DFT results

| compound | space group | case | theory | remark | result | observed |
|---|---|---|---|---|---|---|
| Y2IrGa3 | P63/mmc | - | r²SCAN | - | bulk modulus 96 GPa | - |
| Al1 Ba1 N7 O2 Si5 | P1 | - | HSE06 | - | theoretical band gap 5.3 eV | - |
| B2 Ba1 Be2 O6 | Fddd | - | r²SCAN | - | volume 11 Å³ per atom | volume 10.89 Å³/atom (diffraction) |
| Ba1 Hg1 In1 | Imm2 | - | G₀W₀@r2SCAN | - | lifetime of electrons at 2 eV by G0W0 5.8 fs; inelastic mean free path of electrons at 2 eV by G0W0 2.22 nm; inelastic mean free path of electrons at 5 eV by G0W0 0.8 nm; lifetime of holes at 2 eV by G0W0 3.1 fs; inelastic mean free path of holes at 2 eV by G0W0 1.9 nm | - |
| (111) Cu1 Si2 Y1 surface | Cmcm | - | r²SCAN | - | surface energy 1.1 J/m² | - |
| Ga1 P3 Sr3 | Cmce | - | HSE06 | - | theoretical band gap 1.4 eV | - |
| (100) In1 N1 Ni3 surface | Pm3̄m | without spin polarization | r²SCAN | - | surface energy 1.3 J/m² | - |
| Cr1 Ho3 O6 | R3̄ | - | HSE06 | 4f levels left out | theoretical least direct gap 5.07 eV | - |